DFT results

Calculations on Ru2CoCu [Pmmm, no. 47] (biaxial ε_∥ = +3%, (001) plane) with r²SCAN (remark: doubtful) yield an electronic DOS in a window of about ±0.2 eV centered on the Fermi energy of 1.268 states/eV per atom and a Fermi-surface average of v_F of 3.126 10⁵ m/s.

With PBE, we obtain for WNbC2 [R-3m] an electronic DOS in a window of about ±0.2 eV centered on the Fermi energy of 0.429 states/eV per atom and a Fermi-surface average of v_F of 6.949 10⁵ m/s.

With PBE, we obtain for HfTaN2 [P4/mmm, no. 123] an electronic DOS in a window of about ±0.2 eV centered on the Fermi energy of 0.379 states/eV per atom and a Fermi-surface average of v_F of 9.698 10⁵ m/s.

When FeO (Fm-3m) is measured, the ordered moment is 4.03 μB (for Fe, for the composition Fe₀.₉₉O, at 8 K, by neutron diffraction, on a powder). With LDA, we obtain for B1 FeO (uniaxially strained by +4.5% along [111], zero transverse strain) an electronic DOS in a window of about ±0.2 eV centered on the Fermi energy of 0.773 states/eV per atom, a Fermi-surface average of v_F of 2.686 10⁵ m/s, a degree of spin polarisation around E_F of -82.38 % and a largest local magnetic moment (spin contribution) of 3.535 μ_B.

In experiments on Co (cubic close-packed (fcc), nanocrystalline, Fm-3m), the ordered moment is 1.8 μB (film, 21.6 nm, for Co, 300 K, SQUID magnetometry). Calculations on face-centered cubic Co (biaxial ε_∥ = -2.4%, (001) plane) with PW91 yield an electronic DOS in a window of about ±0.2 eV centered on the Fermi energy of 1.183 states/eV per atom, a Fermi-surface average of v_F of 3.665 10⁵ m/s, a degree of spin polarisation around E_F of -74.09 % and a largest local magnetic moment (spin contribution) of 1.716 μ_B.

With PW91, we obtain for Cr2CoPd [P4/mmm, no. 123] (remark: doubtful) an electronic DOS in a window of about ±0.2 eV centered on the Fermi energy of 1.209 states/eV per atom and a Fermi-surface average of v_F of 2.339 10⁵ m/s.

Calculations on Ru2P [Fm-3m, no. 225] with LDA yield an electronic DOS in a window of about ±0.2 eV centered on the Fermi energy of 1.221 states/eV per atom, a Fermi-surface average of v_F of 5.118 10⁵ m/s, an isotropic shear modulus μ (Hill approximation) of 62.28 GPa, a Young's modulus E in the Hill approximation of 174.0 GPa, an elastic stiffness c11 of 477.5 GPa and an elastic stiffness c12 of 184.2 GPa.

Calculations on PbZrNBi [P3m1] with PBE yield an electronic DOS in a window of about ±0.2 eV centered on the Fermi energy of 0.413 states/eV per atom and a Fermi-surface average of v_F of 8.273 10⁵ m/s.